Within DFT-PBEsol, MgRhCuSn intermetallic [F4̄3m, cubic] is found to have an E_form of -0.3 eV per atom.
Within BEEF-vdW, LaSc₃ intermetallic [Cmmm, orthorhombic] is found to have a near-Fermi-level density of states (DOS, window half-width ≈ 0.2 eV) of 1.535 states/eV per atom.
ScSe [P63mc] was studied in MS-PBEl, where its mean atomic volume equals 28 Å^3/atom. Experimentally, ScSe (Fm-3m) has a volume of 20.09 Å³/atom (diffraction).
Within DFT-PBEsol, NiGaP [F-43m] (on the lattice of NiAlP) is found to have a computed bandgap energy of 0.0 eV.